| Compound | Space group | Case | Theory | Result | measured |
|---|---|---|---|---|---|
| monoclinic ordered Ta$_{0.5}$Nb$_{0.5}$P | C2, #5 | - | r²SCAN | length of lattice vector a 4.709 angstrom; lattice parameter b 11.43 angstrom; cell length c 7.443 angstrom; calculated density 8.801 g cm⁻³; average nearest-neighbor distance 2.532 angstrom; angle between the a and c axes of the conventional cell 108.4 degrees | - |
| DyFe3B4O12 | R32 | - | PBE+U | length of lattice vector a 9.623 angstrom; cell length c 7.655 angstrom | a = 9.543, c = 7.559 Å (293 K, diffraction structure refinement in R32) |
| MgZnO2 | P3m1 | P3m1 order with 33% unlike pairs | GGA-PBEsol | length of lattice vector a 3.262 angstrom; cell length c 15.40 angstrom; calculated density 4.271 g cm⁻³; average nearest-neighbor distance 1.971 angstrom | - |
| orthorhombic Mg$_2$CdZn$_3$O$_6$ | Pmmm, #47 | +0.8% biaxial strain in the (001) plane | r²SCAN | length of lattice vector a 3.079 angstrom; lattice parameter b 4.421 angstrom; cell length c 9.159 angstrom; calculated density 6.036 g cm⁻³; average nearest-neighbor distance 2.122 angstrom; minimum distance from O to its nearest neighbors 2.083 angstrom | - |
| orthorhombic WV$_3$O$_8$ | Pmmm, #47 | - | GGA-PBE | length of lattice vector a 2.865 angstrom; lattice parameter b 6.574 angstrom; cell length c 6.666 angstrom; calculated density 6.146 g cm⁻³; average nearest-neighbor distance 1.945 angstrom | - |
| hexagonal Gd$_3$WO$_6$Cl$_3$ | P6$_3$/m, #176 | - | PBE+U | length of lattice vector a 9.244 angstrom; cell length c 5.340 angstrom | a = 9.126, c = 5.267 Å (single crystal, single-crystal XRD) |
| tetragonal YSc$_2$InN$_4$ | I4/mmm, #139 | -1.6% uniaxial strain along [110] | GGA-PBE | length of lattice vector a 4.654 angstrom; cell length c 9.347 angstrom; calculated density 5.737 g cm⁻³; average nearest-neighbor distance 2.327 angstrom; minimum distance from Y to its nearest neighbors 2.327 angstrom; maximum distance from Y to its first-shell neighbors 2.332 angstrom | - |
| GeSb2Se2Te2 | Imm2 | at 1 GPa | GGA-PBEsol | length of lattice vector a 5.775 angstrom; lattice parameter b 5.850 angstrom; cell length c 11.55 angstrom; calculated density 6.207 g cm⁻³; average nearest-neighbor distance 2.719 angstrom; minimum distance from Sb to its nearest neighbors 2.599 angstrom | - |